Calculated properties

| formula | symmetry | case | theory | remark | result | observed |
|---|---|---|---|---|---|---|
| NiTa2O6 | P42/mnm | - | HSE06 | - | theoretical widest gap near the Fermi level 4.392 eV; theoretical gap between filled and empty levels 4.392 eV; largest spin moment on one atom 1.755 μB | ordered moment 1.93 μB (tri-rutile, for Ni, 2 K, neutron powder diffraction) |
| YAgS$_{2}$ | P3m1, trigonal | $\mathrm{S_{Ag}}^{×}$ center, simulation box of 36 atoms | HSE06 | doubtful: a label or description may not fit the structure that was computed | theoretical widest gap near the Fermi level 2.498 eV; theoretical gap between filled and empty levels 0.398 eV; net spin moment of the cell 1 μB; largest spin moment on one atom 0.209 μB | - |
| ZrS$_{3}$ | P2$_{1}$/m, monoclinic | $\mathrm{Ni_{Zr}}$ center, 1 of 8 replaced | HSE06 | doubtful | theoretical widest gap near the Fermi level 0.929 eV | undoped ZrS3 (ZrSe3 type, P21/m): optical gap 2.08 eV (single crystal, indirect exciton gap, E perpendicular to b, optical absorption) |
| Sr$_{3}$BeN$_{2}$O | P4/mmm, tetragonal | $\mathrm{V_{Be}}^{×}$ center, simulation box of 28 atoms | TASK | - | theoretical widest gap near the Fermi level 1.746 eV; theoretical gap between filled and empty levels 0.000 eV | - |
| ordered Mg$_{0.5}$Zn$_{0.5}$S$_{0.875}$Se$_{0.125}$ | Pm, monoclinic | $\mathrm{V_{S}}^{×}$ center (site 6 of 7), simulation box of 32 atoms | MS-PBEl | - | theoretical widest gap near the Fermi level 2.094 eV; theoretical gap between filled and empty levels 2.094 eV | - |
| Ca$_{2}$ZrPbO$_{6}$ | R3, rhombohedral | $\mathrm{Pb_{Ca}}^{×}$ center (site 1 of 2), simulation box of 40 atoms | PBEsol | - | theoretical widest gap near the Fermi level 1.585 eV; theoretical gap between filled and empty levels 1.585 eV | - |
| chalcopyrite AgAlSe$_{2}$ | I$\bar{4}$2d, tetragonal | $\mathrm{Re_{Al}}$ center, 1 of 8 replaced | DD-RSH-CAM | doubtful | theoretical widest gap near the Fermi level 1.738 eV | undoped AgAlSe2 (chalcopyrite, I-42d): band gap 2.55 eV |
| InBiO$_{4}$ | Cmmm, orthorhombic | - | r2SCAN | - | theoretical widest gap near the Fermi level 1.353 eV | - |
| KCdFCl$_{2}$ | P2$_{1}$/m, monoclinic | $\mathrm{V_{K}}^{×}$ center, simulation box of 30 atoms | HSE06 | doubtful: the k-mesh, or the interpolation on it, may be too coarse | theoretical widest gap near the Fermi level 5.224 eV; theoretical gap between filled and empty levels 0.057 eV; largest spin moment on one atom 0.281 μB | - |
| α-GeSe | Pnma, orthorhombic | - | LDA | - | theoretical widest gap near the Fermi level 0.768 eV; theoretical gap between filled and empty levels 0.768 eV | band gap 1.0 eV (single crystal, optical absorption) |
| Ba$_{2}$CrNbO$_{6}$ | Fm$\bar{3}$m, cubic | $\mathrm{Zn_{Cr}}$ center, 1 of 4 replaced | rVV10 | not the ground state | theoretical widest gap near the Fermi level 0.768 eV; theoretical gap between filled and empty levels 0.000 eV | - |
| YSc2In3N6 | Pmm2 | Ge substituting for In (site 1 of 3), 1 in 6 | PBEsol | - | theoretical widest gap near the Fermi level 0.837 eV; theoretical gap between filled and empty levels 0.000 eV | - |